MgAg$_2$SnTe$_3$Se (space group Ama2, orthorhombic) by PET-OMat-S (machine-learned potential) => V/N 32.8 A^3/atom
SnCd$_4$SeTe$_4$ (space group I4/mmm, tetragonal) by DFT (PBEsol) => V/N 26.8 A^3/atom
trilithium niobate (space group P2/c, monoclinic) by DFT (PBEsol) => V/N 9.2 A^3/atom; vs experiment: Li3NbO4 (C2/m): volume = 9.48 Å³/atom (300 K, diffraction)
CaRhN (space group P42/mmc) by DFT (r2SCAN) => V/N 16.3 A^3/atom